With HSE06+D3(BJ), we obtain for a substitutional silicon impurity at the arsenic site (Si<sub>As</sub>) in AsP (P2<sub>1</sub>/m, monoclinic) (site fraction 1/16) (remark: doubtful: it includes the strain energy of another functional's geometry) an energy of substitution of 0.35 eV.
Calculations on neutral antisite cobalt on the zirconium sublattice (Co<sub>Zr</sub>) (13-fold site) in Co<sub>7</sub>Zr<sub>4</sub>Ge<sub>3</sub>Si<sub>3</sub> (R3m, rhombohedral) (34-atom supercell, elemental reference states) with DFT-PBEsol yield a ΔE<sub>f</sub> of 2.78 eV.
When undoped RuAl2 (Fddd) is measured, the band gap is 0.3 eV (polycrystal, 95% dense, Arrhenius fit of resistivity above 500 K). Calculations on Tl substituting for Al in RuAl2 (Fddd) (25% Tl) with DFT-HSE06 yield a theoretical maximum bandgap in the neighbourhood of the Fermi energy of 0.338 eV and a theoretical energy of the lowest unoccupied state relative to the highest occupied state of 0.338 eV.
Calculations on AuRbSe(100) (Cmcm, orthorhombic) (13.5 Å thin film) with HISS yield a theoretical min. direct gap of 2.904 eV.
Calculations on a substitutional silver impurity at the magnesium site (Ag<sub>Mg</sub>) in Pt<sub>2</sub>WMg (P4/mmm, tetragonal) (site fraction 1/8) with DFT-PBEsol yield an energy of substitution of 0.76 eV.
Calculations on GaRh<sub>3</sub>CaGe (P-6m2, hexagonal) with DFT-HSE06 yield an electronic DOS in a window of about ±0.4 eV centered on the Fermi energy of 0.356 states/eV per atom.
With PET-OMat-S (machine-learned potential), we obtain for AlZn<sub>2</sub>AgS<sub>4</sub> (I-42m, tetragonal) a Hill shear modulus of 26.80 GPa, a Young's modulus E in the Hill approximation of 70.95 GPa, a stiffness matrix element C11 of 90.08 GPa, a stiffness matrix element C12 of 56.85 GPa, a stiffness matrix element C13 of 55.47 GPa and a stiffness matrix element C33 of 87.33 GPa.
Calculations on a slab model of the (100) surface of Mo<sub>4</sub>W<sub>5</sub> (~9 Å thick, outermost W replaced by Ta) with HSEsol+SOC yield a workfunction of 4.16 eV.
Calculations on a substitutional lead impurity at the aluminum site (Pb<sub>Al</sub>) in β1-AlCu<sub>3</sub> (Fm-3m, cubic) (site fraction 1/8) with r2SCAN+SOC yield an electronic DOS in a window of about ±0.4 eV centered on the Fermi energy of 0.268 states/eV per atom.
Calculations on a substitutional magnesium impurity at the silver site (Mg<sub>Ag</sub>) (site 2 of 4) in Cu<sub>5</sub>Ag<sub>4</sub> (P3m1, trigonal) (25% Mg substitution) with DFT-r2SCAN yield an electronic DOS in a window of about ±0.4 eV centered on the Fermi energy of 0.285 states/eV per atom.
With r2SCAN+rVV10, we obtain for a neutral oxygen self-interstitial (O<sub>i</sub>) in VBa<sub>2</sub>PO<sub>7</sub> (Cm, monoclinic) (33-atom supercell, elemental reference states) a ΔE<sub>f</sub> of 0.40 eV.
With r2SCAN+SOC, we obtain for NiW<sub>2</sub>P<sub>3</sub>(100) (C2/m, monoclinic) (18.2 Å thin film) a surface formation energy of 1.97 J m⁻².
Calculations on MgCd2ZnS4 (P-42m) with DFT-HSE06 yield a mass density of 3.943 g/cm3, a ⟨d<sub>NN</sub>⟩ of 2.424 Å, an a of 5.710 Å, a unit-cell edge length c of 5.718 Å and an average distance between S and its 4 nearest neighbours of 2.476 Å.
With MACE-MPA-0 (machine-learned potential), we obtain for a substitutional zinc impurity at the cobalt site (Zn<sub>Co</sub>) in InCoMn<sub>2</sub> (F-43m, cubic) (site fraction 1/8) an energy of substitution of 0.30 eV.
With DFT-HSE06, we obtain for Pt<sub>2</sub>MnZr(100) (I4/mmm, tetragonal) (8.0 Å thin film) an electronic DOS in a window of about ±0.2 eV centered on the Fermi energy of 0.503 states/eV per atom, a spin polarization P close to the Fermi level of 8.25 % and a maximum local spin moment of 4.720 μ_B.
Calculations on a neutral zinc vacancy defect (Vac<sub>Zn</sub>) in Zn<sub>2</sub>La<sub>13</sub> (P-1, triclinic) (periodic cell with 30 atoms) with HISS yield an electronic DOS in a window of about ±0.4 eV centered on the Fermi energy of 1.097 states/eV per atom.